formula & space group & case & theory & remark & result & observed \\
\hline
exchange reaction NbBr5(g) + SiH2Cl2(g) → NbBr4Cl(g) + SiH2BrCl(g) & - & - & ωB97X-D3(BJ) & - & Nb-Cl distance (new bond, first product) 2.30 Å; Nb–Cl Mayer bond order in the first product (new bond) 1.14; Hirshfeld charge q(Nb) in the first product 0.63 e; distance between the newly bonded Si and Br atoms in the second product 2.20 Å; Mayer bond index for the Si-Br bond formed in the second product 1.18; net charge on Si in the second product from Hirshfeld population analysis 0.33 e & - \\
an adlayer of CH3O on Mo/N-terminated β-Mo2N(001) & - & 1.08 nm² cell & optB88-vdW//rev-vdW-DF2 & not checked against measurements & mean formation energy per adsorbate at 0.9 per nm², referenced to CH4(g), H2O(g) and H2(g) -0.16 eV; mean formation energy per adsorbate at 2.8 per nm², referenced to CH4(g), H2O(g) and H2(g) -0.15 eV; mean formation energy per adsorbate at 4.6 per nm², referenced to CH4(g), H2O(g) and H2(g) -0.17 eV; mean formation energy per adsorbate at 5.6 per nm², referenced to CH4(g), H2O(g) and H2(g) -0.18 eV; mean formation energy per adsorbate at 7.4 per nm², referenced to CH4(g), H2O(g) and H2(g) -0.18 eV; mean formation energy per adsorbate at 8.3 per nm², referenced to CH4(g), H2O(g) and H2(g) -0.14 eV & - \\
free-standing (-111) slab of monoclinic (P21/c) HfO2 with 6 cation layers & - & bare, doped with 2 In for Hf and 1 O vacancy per 44 Å² cell, dopants in the second cation layer & r²SCAN on r²SCAN+rVV10 geometries & the same calculation in r2SCAN+rVV10 missed its lab check & segregation energy from the film's middle (negative if favorable) -0.055 eV per In & - \\
amorphous In-Ga-Zn-O (In:Ga:Zn = 2:1:1) & - & In atom (bonded to 6 O; to 5 O without the defect; 3.68 Å from the defect) at interstitial H (charge -1; as H on metal; nearest metals Ga at 1.6 Å, Zn at 2.4 Å, In at 2.7 Å, In at 3.3 Å and In at 3.3 Å) & r²SCAN & such values missed their lab check, which had only other elements; a learned potential made the glass; usually not the lowest form at this charge & ¹¹⁵In nuclear quadrupole coupling constant (C_Q) -252 MHz; quadrupolar asymmetry parameter η_Q 0.55 & - \\
m-HfO2 & - & arsenic-on-oxygen substitution (AsO), charge +2, spin 1/2, on the O site with 3 Hf at a mean 2.08 Å, about C1 symmetry, nucleus: O with 4 Hf at 2.13 to 2.28 Å, 2.79 Å from the atom with the most spin & DD-PBE0 on HSE06 geometries & this charge is never the stable one & ¹⁷O A_iso -19.3 MHz; ¹⁷O anisotropic HFCC A_aniso (A∥ = A_iso + 2A_aniso) -6.26 MHz; e²qQ/h for ¹⁷O 0.67 MHz; Voronoi atomic spin population ρ 0.046 electrons & - \\
amorphous InGaZnO4 & - & Ga atom (bonded to 4 O; 2.93 Å from the defect) at an O vacancy holding two H (charge 0; as two H on metals; the missing O was bonded to 2 In and 1 Ga; nearest metals In at 2.0 Å, Ga at 2.0 Å, In at 2.9 Å, Ga at 3.6 Å and Ga at 3.9 Å) & HSE06 on r²SCAN geometries & such values missed their lab check; a learned potential made the glass; includes a lasting rearrangement of the glass & nuclear quadrupole coupling constant C_Q of ⁷¹Ga -10.5 MHz & - \\
substitutional Ti at the Rh site 0.2 Å below the Al/Rh-terminated RhAl(110) surface & - & - & rev-vdW-DF2 & - & Ti height above the topmost atoms of the clean surface 0.16 Å; distance of Ti from the ideal lattice position 0.35 Å; shortest Ti–Al distance 2.72 Å; shortest Ti–Rh distance 2.86 Å; Bader charge on Ti 0.95 e; largest shift in a host atom's position 0.16 Å & - \\
NiAl & #221 & oxygen atoms inserted at random interstitial positions, 2.8 per 100 lattice sites, atoms at rest, averaged over directions & r²SCAN + Kubo-Greenwood on PBEsol geometries & not checked against measurements; not fully relaxed & residual resistivity ρ_0 33.9 μΩ·cm; specific residual resistivity of the defects ρ_0/c 12 μΩ cm per % of sites & - \\
bare rutile TiO2(110) & - & ordered monolayer of the thiol C18H38S (R-SH → RS* + H*, R = octadecyl, H* on a surface anion), 5.23 molecules per nm², 2 per cell & optB88-vdW on rev-vdW-DF2 geometries & this kind of calculation missed its lab check; sensitive to the slab's thickness; such changes were mostly too negative; not every molecule is bonded to the surface; protons moved, so the layer isn't quite the equation's product & Φ_coated − Φ_uncoated (step in E_vac at zero band bending) -0.92 eV & - \\
heavily bismuth-doped 3C-SiC (F-43m, doping concentration 1.5×10²¹ cm⁻³, 3.12% Si-site substitution) & - & periodic array of neutral dopants, at the undoped r2SCAN lattice, no spin-orbit coupling & r²SCAN & not checked against measurements & height of the Fermi level above the conduction band bottom in the undoped crystal with the same free-electron density and a uniform neutralising background 0.644 eV & - \\
an O vacancy with added 2 H near the interface of amorphous Al2O3 on amorphous InGaZn4O7 & - & 1.0 Å into the amorphous InGaZn4O7 from interface 1 & HSE06 & one site in one model; the passivant doesn't stay bonded at the defect & total spin moment in charge state +4 0.00 Bohr magnetons & - \\
β-Si3N4(0001) with 6.0 NH2/nm² and 6.0 NH/nm² & - & band of the wag of NH2 bonded to N (mixed with the N-N stretch of NH2 bonded to N; one mode per cell) at the reacting site after the step N-MoF5* + N2H4 → N-MoF4(NHNH2)* + HF (earlier: MoF6 binds at N-H and loses F as HF; one surface proton had also moved), 1.5 nm² cell & r²SCAN+rVV10 & not checked against measurements; the product may have lower forms & IR intensity per cell with the field normal to the surface 200 km/mol & - \\
interstitial H near the interface of SiO2 on 4H-SiC(1-100) & - & 2.9 Å into the 4H-SiC from interface 1, bonded to 1 C + 1 Si at charge +1, bonded to 3 Si at charge -1, Fermi level at the VBM of 4H-SiC, against H2 molecules & HISS & one site in one model; its depth differs with its charge; not checked against measurements & defect formation energy E_f for q = -1 4.67 eV & - \\
amorphous In-Ga-Zn-O (In:Ga:Zn = 2:2:1) & - & In atom (bonded to 6 O; to 5 O without the defect; 2.63 Å from the defect) at interstitial H (charge +1; as a hydroxyl; nearest metals Ga at 2.4 Å, In at 2.6 Å, In at 2.7 Å, In at 3.0 Å and Ga at 3.3 Å) & r²SCAN & not checked against measurements; a learned potential made the glass; includes a lasting rearrangement of the glass; without the cell's charged background, about 0.2 eV higher per unit of positive charge; with the core hole its sign may differ & initial-state In 1s core-level binding energy shift relative to the In average in the defect-free film 0.46 eV; initial-state ΔBE(In 1s) vs. the same atom without the defect 0.13 eV & - \\
5-layer stack of WS2 in AbA BcB CbC BaB AcA stacking & - & sites lettered from the bottom, anions in capitals & LDA & not checked against measurements & out-of-plane distance between the interfacial atomic planes of layers 1 and 2 from the bottom 2.938 Å; out-of-plane distance between the interfacial atomic planes of layers 2 and 3 from the bottom 2.945 Å; out-of-plane distance between the interfacial atomic planes of layers 3 and 4 from the bottom 2.945 Å; out-of-plane distance between the interfacial atomic planes of layers 4 and 5 from the bottom 2.938 Å & - \\
gaseous LiH & - & name: lithium hydride & ωB97M-V//ωB97X-D3(BJ) & not checked against measurements; more diffuse functions might bind the anion more & vertical photodetachment energy of the anion 0.13 eV & - \\
Σ49 (9-14)[11-2] symmetric tilt grain boundary in fcc Al & - & - & r²SCAN + Landauer transport & this method missed its lab check & RA product 0.374 fΩ m²; mean reflection coefficient for electrons 34.7 %; Landauer conductance per unit area 0.9279 ×10¹⁵ S/m² & - \\
electron-capture-induced dissociation of vapor-phase Ir(CO) into CO and Ir⁻ & - & - & r²SCAN-D4//ωB97X-D3(BJ) & not checked against measurements & thermochemical reaction threshold ΔE(0 K) 1.55 eV & - \\
hydroxylated (101) face of α-cristobalite SiO2 with 4.9 OH nm⁻² present as single silanols & - & gain peak (mostly the O-H stretch of hydrogen-bonded OH bonded to Si; the 3rd highest in wavenumber of 3 such) in the infrared difference spectrum (after less before, reacting groups only, field normal to the surface, 20 cm-1 line width) of the step O-H* + Si(nPr)(OMe)3 → O-Si(nPr)(OMe)2* + MeOH, 1.6 nm² cell & r²SCAN+rVV10 & such values missed their lab check in r2SCAN+rVV10; the product may have lower forms & harmonic frequency 3328 cm⁻¹ & - \\
FeB-type TiSi & #62 & - & PBEsol & - & unit-cell parameter a 6.4564 Å; b 3.6188 Å; lattice constant c 4.9647 Å & a = 6.55, b = 3.64, c = 4.99 Å (published cell of synthetic TiSi, on the paper's own axes) \\
Na2In & #20 & r2SCAN structure, axes a < c < b & LAK & its Fermi surface is small, so slight doping could change this greatly & specific Sharvin conductance, (001) plane 0.0347 ×10¹⁵ S/m²; specific Sharvin conductance, (100) plane 0.0341 ×10¹⁵ S/m²; specific Sharvin conductance, (010) plane 0.0306 ×10¹⁵ S/m²; specific Sharvin conductance, (110) plane 0.0332 ×10¹⁵ S/m²; specific Sharvin conductance, (101) plane 0.0350 ×10¹⁵ S/m²; specific Sharvin conductance, (011) plane 0.0351 ×10¹⁵ S/m² & - \\
Au & #225 & slip by 1/6[11-2] on the (111) plane, beside an intrinsic fault, as in twinning & r²SCAN & not checked against measurements & unstable stacking fault energy γ_usf relative to the perfect crystal, relaxed only along the fault normal 90.4 mJ/m²; u_max/u_slip on the γ-line, with relaxation only perpendicular to the slip plane 0.5; maximum restoring stress, relaxation along the plane normal only 1.11 GPa; generalised planar fault energy at full slip, measured from the fault-free crystal, with relaxation restricted to the normal direction 31.4 mJ/m² & - \\
Si(001)-(2×1)-Cl surface & - & reaction GeH4(g) + Cl* → H* + GeH3Cl(g) (exchange with a surface group; the two bonds swap partners) at a surface Ge atom next to Si, 2.36 nm² cell & transition-state theory on r²SCAN+rVV10 & not checked against measurements & log10 of the rate in s⁻¹ per unoccupied site for gas-phase reactant at 1 Torr crossing the barrier at 400 °C -7.2; log10 of the rate in s⁻¹ per unoccupied site for gas-phase reactant at 1 Torr crossing the barrier at 600 °C -4.9; log10 of the rate in s⁻¹ per unoccupied site for gas-phase reactant at 1 Torr crossing the barrier at 800 °C -3.3; log10 of the rate in s⁻¹ per unoccupied site for gas-phase reactant at 1 Torr crossing the barrier at 1000 °C -2.3 & - \\
GaAs & F-43m & Ti on Ga's site at the intrinsic stacking fault on (111), charge +1 & r²SCAN (VASP) & - & net atomic charge of Ti from Bader analysis, site nearest the fault plane 1.5 e; minimum Ti–As separation for the site nearest the fault plane 2.476 Å; distance of the Ti atom from its nominal position when occupying the site nearest the fault plane 0.02 Å; net atomic charge of Ti from Bader analysis, far from the fault 1.5 e; d_min(Ti–As) far from the fault 2.478 Å; Ti off-site displacement (far from the fault plane) 0.01 Å & - \\